Simulation summary

monoclinic Bi2ScS4Br (space group C2/m, No. 12), neutral antisite S on the Bi sublattice, simulation box of 48 atoms | DFT-PBEsol (remark: doubtful: it relaxed to a cell whose proportions differ from the given one's by over 8%) | calculated largest eigenvalue gap in the neighborhood of the Fermi level 0.515 eV | calculated HOMO-LUMO energy gap ΔE_HL 0.104 eV
AgAlO2 (space group Pna21), In substituting for Ag, 1 in 8 | DFT (LDA) | calculated largest eigenvalue gap in the neighborhood of the Fermi level 0.929 eV | calculated HOMO-LUMO energy gap ΔE_HL 0.929 eV; vs observed: undoped AgAlO2 (Pna21): band gap 2.83 eV
trigonal LuLaCs2S4 (space group P-3m1, No. 164), neutral O interstitial, simulation box of 32 atoms | RS-DDH | calculated largest eigenvalue gap in the neighborhood of the Fermi level 3.679 eV | calculated HOMO-LUMO energy gap ΔE_HL 3.679 eV
orthorhombic calcium silicon nitride (space group Pna2_1, No. 33), substitutional Ge on the N site (site 2 of 2), site fraction 1/16 | DFT-r2SCAN | calculated largest eigenvalue gap in the neighborhood of the Fermi level 1.438 eV | calculated HOMO-LUMO energy gap ΔE_HL 0.878 eV; vs observed: undoped CaSiN2 (orthorhombic, Pbca): optical gap 4.16 eV (approximate value, diffuse reflection spectrum)
CaGeO3 wollastonite (space group P-1), Se substituting for O (site 8 of 9), 1 in 18 | DFT-HSE06 | calculated largest eigenvalue gap in the neighborhood of the Fermi level 4.706 eV | calculated HOMO-LUMO energy gap ΔE_HL 4.706 eV
ilmenite nickel titanate (space group R-3, No. 148), substitutional Si on the Ti site, site fraction 1/8 | r²SCAN+rVV10 (remark: not the ground state) | calculated largest eigenvalue gap in the neighborhood of the Fermi level 2.153 eV | calculated HOMO-LUMO energy gap ΔE_HL 2.153 eV
Pb4S2SeTe (space group C2) | revTPSS | calculated largest eigenvalue gap in the neighborhood of the Fermi level 0.506 eV | calculated HOMO-LUMO energy gap ΔE_HL 0.506 eV
tetragonal In3PAsSb (space group P-4m2, No. 115), neutral antisite P on the As sublattice, simulation box of 24 atoms | r²SCAN0 | calculated largest eigenvalue gap in the neighborhood of the Fermi level 1.064 eV | calculated HOMO-LUMO energy gap ΔE_HL 1.064 eV
rhombohedral bismuth ferrite, substitutional Sb on the Fe site, site fraction 1/8 | r²SCAN+rVV10 | calculated largest eigenvalue gap in the neighborhood of the Fermi level 1.429 eV | calculated HOMO-LUMO energy gap ΔE_HL 0.000 eV
Ga4Al2P3As3 (space group Pm), neutral P interstitial, 24-atom cell | DFT-HSE06 | calculated largest eigenvalue gap in the neighborhood of the Fermi level 0.890 eV | calculated HOMO-LUMO energy gap ΔE_HL 0.000 eV
tetragonal Al2InNP2 (space group I-4m2, No. 119), neutral vacant N site, simulation box of 30 atoms | DFT-HSE06 | calculated largest eigenvalue gap in the neighborhood of the Fermi level 0.705 eV | calculated HOMO-LUMO energy gap ΔE_HL 0.000 eV
trigonal Ga11GeSe6S6 (space group P3, No. 143), dopant pair: middle | r²SCAN+rVV10 | calculated largest eigenvalue gap in the neighborhood of the Fermi level 1.195 eV | calculated HOMO-LUMO energy gap ΔE_HL 1.195 eV
monoclinic Cd2SrK2O4 (space group C2/m, No. 12) | DFT-HSE06 | calculated largest eigenvalue gap in the neighborhood of the Fermi level 2.732 eV | calculated HOMO-LUMO energy gap ΔE_HL 2.732 eV
tetragonal ordered In0.8Ga0.2As (space group I-4, No. 82), neutral vacant In site, simulation box of 40 atoms | DFT-HSE06 | calculated largest eigenvalue gap in the neighborhood of the Fermi level 0.456 eV | calculated HOMO-LUMO energy gap ΔE_HL 0.000 eV; vs observed: In0.8Ga0.2As (alloy, F-43m): band gap 0.51 eV (film, 300 K, direct; epitaxial single crystal on (100) GaAs, n = 1e17-1e18 cm-3, electroreflectance)
monoclinic InSc2N3 (space group P2/m, No. 10) | revM06 | calculated largest eigenvalue gap in the neighborhood of the Fermi level 3.653 eV | calculated HOMO-LUMO energy gap ΔE_HL 3.653 eV
monoclinic AuLaS2 (space group C2/m, No. 12), substitutional Pr on the La site, site fraction 1/9 | PBE0 (remark: 4f levels left out) | calculated largest eigenvalue gap in the neighborhood of the Fermi level 3.174 eV | calculated HOMO-LUMO energy gap ΔE_HL 3.174 eV
SnPt2O6, sheet | DFT-r2SCAN | calculated largest eigenvalue gap in the neighborhood of the Fermi level 2.151 eV | calculated HOMO-LUMO energy gap ΔE_HL 2.151 eV
Ga2Te5 (space group I4/m), Ag substituting for Ga, 1 in 8 | DFT-r2SCAN | calculated largest eigenvalue gap in the neighborhood of the Fermi level 1.145 eV | calculated HOMO-LUMO energy gap ΔE_HL 0.000 eV; vs observed: Ga2Te5 (I4/m): smallest direct gap 1.36 eV (film, optical absorption corrected for scattering)
Cd3Zn3S4Te2 (space group Cm), neutral Cd vacancy (site 3 of 3), 36-atom cell | WC | calculated largest eigenvalue gap in the neighborhood of the Fermi level 0.963 eV | calculated HOMO-LUMO energy gap ΔE_HL 0.000 eV
ilmenite-type lithium niobate, substitutional Co on the Li site, 25% Co doping | r²SCAN+rVV10 | calculated largest eigenvalue gap in the neighborhood of the Fermi level 2.029 eV | calculated HOMO-LUMO energy gap ΔE_HL 0.752 eV; vs observed: undoped LiNbO3 (trigonal, R3c): band gap 4.2 eV (single crystal)
wolframite-type InVO4 (space group P2/c), Na substituting for In, 1 in 4 | DFT-HSE06 (remark: doubtful: a hybrid seldom loses a moment, so this one has probably kept a false state from its start) | calculated largest eigenvalue gap in the neighborhood of the Fermi level 2.098 eV | calculated HOMO-LUMO energy gap ΔE_HL 1.406 eV | total spin magnetic moment of the cell 0.000 Bohr magnetons | maximum local spin moment 0.003 Bohr magnetons
triclinic GaPOS3 (space group P1, No. 1), neutral vacant O site, simulation box of 36 atoms | DD-PBE0 | calculated largest eigenvalue gap in the neighborhood of the Fermi level 3.870 eV | calculated HOMO-LUMO energy gap ΔE_HL 3.870 eV
tetragonal LaVO4 (space group I41/amd) | r²SCAN+SOC | calculated largest eigenvalue gap in the neighborhood of the Fermi level 3.541 eV | calculated HOMO-LUMO energy gap ΔE_HL 3.541 eV; vs observed: LaVO4 (monoclinic monazite, P21/c): band gap 3.5 eV (powder)
MoPt15N32 (space group R-3) | r²SCAN+D3(BJ) (remark: doubtful: the moment doesn't fit the electron count, so bands are partly filled on this k-mesh) | calculated largest eigenvalue gap in the neighborhood of the Fermi level 0.619 eV | calculated HOMO-LUMO energy gap ΔE_HL 0.000 eV
magnesium metasilicate post-perovskite (space group Cmcm, No. 63) | DFT (LDA) | calculated largest eigenvalue gap in the neighborhood of the Fermi level 5.140 eV | calculated HOMO-LUMO energy gap ΔE_HL 5.140 eV; vs observed: MgSiO3 (enstatite, Pbca): band gap 8.8 eV (300 K, normal-incidence specular reflectance)
monoclinic MnCuNaSe2 (space group Cm, No. 8) | N12 | calculated largest eigenvalue gap in the neighborhood of the Fermi level 0.701 eV | calculated HOMO-LUMO energy gap ΔE_HL 0.701 eV
triclinic ordered Cd0.75Hg0.25S (space group P1, No. 1) | DFT (LDA) | calculated largest eigenvalue gap in the neighborhood of the Fermi level 0.412 eV | calculated HOMO-LUMO energy gap ΔE_HL 0.412 eV
β-NaFeO2-type magnesium tin nitride, substitutional vanadium on the Sn site, site fraction 1/8 | DFT-HSE06 | calculated largest eigenvalue gap in the neighborhood of the Fermi level 1.381 eV | calculated HOMO-LUMO energy gap ΔE_HL 1.215 eV | total spin magnetic moment of the cell 1 Bohr magnetons | maximum local spin moment 0.828 Bohr magnetons; vs observed: undoped MgSnN2 (alloy, Fm-3m): band gap 2.3 eV
tetragonal SnZnTl2Se4 (space group I-42m, No. 121) | vdW-DF-cx | calculated largest eigenvalue gap in the neighborhood of the Fermi level 0.526 eV | calculated HOMO-LUMO energy gap ΔE_HL 0.526 eV
monoclinic aluminum niobate (space group P2/c, No. 13), substitutional Sn on the Al site, site fraction 1/8 | DFT-r2SCAN | calculated largest eigenvalue gap in the neighborhood of the Fermi level 3.513 eV | calculated HOMO-LUMO energy gap ΔE_HL 0.000 eV
BaSrGa4O8 (space group Imm2), neutral Cu interstitial, 28-atom cell | DFT-HSE06 | calculated largest eigenvalue gap in the neighborhood of the Fermi level 4.011 eV | calculated HOMO-LUMO energy gap ΔE_HL 0.000 eV
hexagonal AlBa3N3 (space group P6_3/m, No. 176), substitutional In on the Al site, site fraction 1/6 | DFT-HSE06 | calculated largest eigenvalue gap in the neighborhood of the Fermi level 1.111 eV | calculated HOMO-LUMO energy gap ΔE_HL 1.111 eV